compound; symmetry; case; theory; remark; result; lab value
hexagonal TaNbC2; P-6m2; under biaxial strain of +1.6% in the (0001) plane; r²SCAN; -; "DOS near EF (about ±0.2 eV) 0.420 states/eV per atom; average electron speed at the Fermi level 6.491 10⁵ m/s; E_strain 11.41 meV atom⁻¹; average of the two in-plane principal stresses (tension taken as positive) 8.364 GPa"; -
rhombohedral B6N5P; R3; under biaxial strain of -3.6% in the (0001) plane; GGA-PBEsol; -; strain perpendicular to the (0001) plane 0.631 %; -
monoclinic MnPt3O8; C2/m; under biaxial strain of -0.75% in the (001) plane; GGA-PBE; -; "maximum local spin moment 2.668 Bohr magnetons; E_strain 1.030 meV atom⁻¹; average of the two in-plane principal stresses (tension taken as positive) -1.940 GPa"; -
rhombohedral ZrGeO4; R-3m; -; GGA-PBEsol; -; theoretical minimum direct energy gap 2.120 eV; -
alpha-MgH2; P4_2/mnm; -; PBE+D4; -; theoretical minimum direct energy gap 4.639 eV; -
orthorhombic ZrNb2N3; Immm; under biaxial strain of +2.4% in the (100) plane; GGA-PBE; -; "DOS near EF (about ±0.2 eV) 0.392 states/eV per atom; E_strain 21.03 meV atom⁻¹; average of the two in-plane principal stresses (tension taken as positive) 12.27 GPa"; -
zincite (ZnO); -; uniaxial strain ∥ [11-20]: +0.75%; GLLB-SC; -; theoretical minimum direct energy gap 2.320 eV; unstrained ZnO (P63mc): band gap 3.4 eV (298 K)
trigonal In6Sb5N; P31m; -; MACE-MPA-0 (machine-learned potential); -; "Hill shear modulus 19.55 GPa; Hill Young's modulus EH 51.65 GPa; elastic modulus C11 72.49 GPa; elastic modulus C12 39.15 GPa; elastic modulus C13 29.99 GPa; elastic modulus C33 89.05 GPa"; -
HfWS2Se2; P3m1; at 2 GPa; PBE+D3(BJ); -; (V − V0)/V0 -3.899 %; -
rhombohedral Zn8Se7Te; R3m; uniaxial strain ∥ [0001]: -1.5%; Stillinger-Weber (force field); -; volume per atom 23.4 Å3/atom; -
orthorhombic SnSi2O6; C222; fixed GeSi2O6 cell; HSEsol; -; theoretical band-gap energy 5.21 eV; -
tetragonal GeSb2Se4; I-4m2; -; PET-MAD-S 1.6 (machine-learned potential); -; lowest zone-center optical phonon frequency (negative if imaginary) -141.4 cm⁻¹; -
CuCoSeTe; -; free-standing 2D crystal, fixed FeCoSeTe cell; GGA-PBE; doubtful; work function Φ 4.63 eV; -
tetragonal SnGeC14; P-4m2; under biaxial strain of -0.5% in the (001) plane; HSE; -; theoretical band-gap energy 2.66 eV; -
La3TiAl2O9; P4/mmm; -; GGA-PBE; -; "DOS near EF (about ±0.4 eV) 0.190 states/eV per atom; degree of spin polarisation around EF 31.94 %; maximum local spin moment 0.380 Bohr magnetons"; -
ScInN2; P3m1; -; GGA-PBEsol; -; "lowest zone-center optical phonon frequency (negative if imaginary) 121.2 cm⁻¹; mean high-frequency relative permittivity 6.941"; -
tetragonal MoWO6; P4/mmm; under biaxial strain of +1% in the (001) plane; PET-OMat-S (machine-learned potential); -; lowest zone-center optical phonon frequency (negative if imaginary) -312.8 cm⁻¹; -
tetragonal BaMgBiCl; P4/nmm; -; MACE-MPA-0 (machine-learned potential); -; lowest zone-center optical phonon frequency (negative if imaginary) -25.59 cm⁻¹; -
orthorhombic Mo5Ni; Cmmm; at 7.5 gigapascals; LDA (VWN); -; theoretical band-gap energy 0.00 eV; -
triclinic CsMn2P6O18; P-1; -; r²SCAN; -; magnetization M 0.33 μB/atom; -
Ti3VSi3Ge; Pm; +1% biaxial strain in the (010) plane; GGA-PBEsol; -; "unit cell dimension a 4.332 Å; lattice parameter b 3.497 Å; lattice parameter c 7.557 Å; D_calc 5.104 g/cm3; average nearest-neighbor distance 2.550 Å; minimum first-shell distance around V 2.479 Å"; -
GeSc2S2Te2; R3m; -; DFT-LDA; -; DOS near EF (about ±0.2 eV) 0.861 states/eV per atom; -
monoclinic MgZn7Te8; Pm; uniaxial strain ∥ [100]: +1.6%; GGA-PBEsol; -; volume per atom 28.8 Å3/atom; -
rhombohedral Cr2Se2Te; R3m; -; rev-vdW-DF2; -; maximum local spin moment 3.018 Bohr magnetons; -
cubic Mg2Sn; -; -; optB86b-vdW; -; volume per atom 26.0 Å3/atom; volume 25.80 Å³/atom (diffraction)
monoclinic CrTiCN; Cm; -; MACE-MPA-0 (machine-learned potential); -; B0 229 GPa; -
monoclinic ScBN2; Cm; -; DFT-LDA; -; theoretical minimum direct energy gap 0.246 eV; -
orthorhombic Zr3GeO8; Immm; uniaxial strain ∥ [010]: -1%; PET-MAD-S 1.6 (machine-learned potential); -; "E_strain 1.563 meV atom⁻¹; longitudinal stress in uniaxial tension (+) or compression (−) -4.176 GPa"; -
GeSSe; -; free-standing 2D crystal; RPBE; -; enthalpy of formation -0.08 eV atom⁻¹; -
3C-SiC; F-43m; -; GW (G0W0 from PBE); -; theoretical band-gap energy 2.23 eV; band gap 2.2 eV (3C, 298 K)
orthorhombic Ni3Pd; Pmmn; -; GGA-PBEsol; doubtful: it includes the strain energy of another functional's geometry; ΔE (vs. Fm-3m phase) -76.60 meV atom⁻¹; -
trigonal TlFeSe2O8; P321; -; r²SCAN; -; maximum local spin moment 4.170 Bohr magnetons; -